| Compound | Symmetry | Functional | Result | measured |
|---|---|---|---|---|
| VNa₃B₆O₁₃ | P2₁2₁2₁, orthorhombic | revPBE+D3 | average volume per atom 10.7 Å³ per atom | volume 10.77 Å³/atom (273 K, diffraction) |
| α-WB | I4₁/amd, tetragonal | PBE+D3 | average volume per atom 10.2 Å³ per atom | volume 10.27 Å³/atom (diffraction) |
| antifluorite Li₂S | Fm3̄m, cubic | PBE0 | average volume per atom 15.2 Å³ per atom | volume 15.62 Å³/atom (diffraction) |
| orthorhombic CrAg₂O₄ | - | rev-vdW-DF2 | formation energy per atom -1.16 eV atom⁻¹ | formation enthalpy -731.74 kJ/mol (298 K) |
| Ta4AlC3 | P63/mmc | r2SCAN | E_coh 7.90 eV atom⁻¹ | - |
| antifluorite Li₂Se | - | BEEF-vdW | average volume per atom 18.2 Å³ per atom | volume 18.05 Å³/atom (diffraction) |
| monoclinic B₂S₃ | - | PET-MAD (a learned potential that was trained on r²SCAN), at its own relaxed structure and not DFT's | average volume per atom 21.4 Å³ per atom | volume 20.04 Å³/atom (diffraction) |
| cubic SnBaO₃ | Pm3̄m, cubic | RPBE | C33 226 GPa; C44 85.5 GPa; C66 85.5 GPa | - |
| fcc Ir | Fm3̄m, cubic | r²SCAN+D4 | C33 650 GPa; C44 285 GPa; C66 285 GPa | C44 256 GPa (single crystal, 300 K) |
| chalcopyrite CuGaTe2 | I-42d | r²SCAN+D4 | a-axis lattice constant 6.005 Å; length of lattice vector c 11.960 Å | a = 6.013, c = 11.93 Å (chalcopyrite, 298 K) |
| pyrite-type OsSe₂ | - | r2SCAN | formation energy per atom -0.27 eV atom⁻¹ | formation enthalpy -120.1 kJ/mol (cubic, 298 K) |
| Mn₂BaP₂ | I4/mmm, tetragonal | RPBE | bulk modulus 48 GPa | - |
| witherite (BaCO₃) | - | HSE06+D3 | calculated energy gap 6.33 eV | - |
| tiemannite (HgSe) | - | r²SCAN+rVV10 | longitudinal elastic wave velocity 2.96 km/s; transverse sound velocity 1.25 km/s; Θ_D 135 K | Debye temperature 152 K (zinc blende, from elastic constants) |
| C16 NiZr₂ | I4/mcm, tetragonal | optB88-vdW | formation energy per atom -0.36 eV atom⁻¹ | formation enthalpy -112 kJ/mol (powder, calorimetry) |
| tetragonal InTlSe₂ | - | RPBE | average volume per atom 32.5 Å³ per atom | volume 27.77 Å³/atom (diffraction) |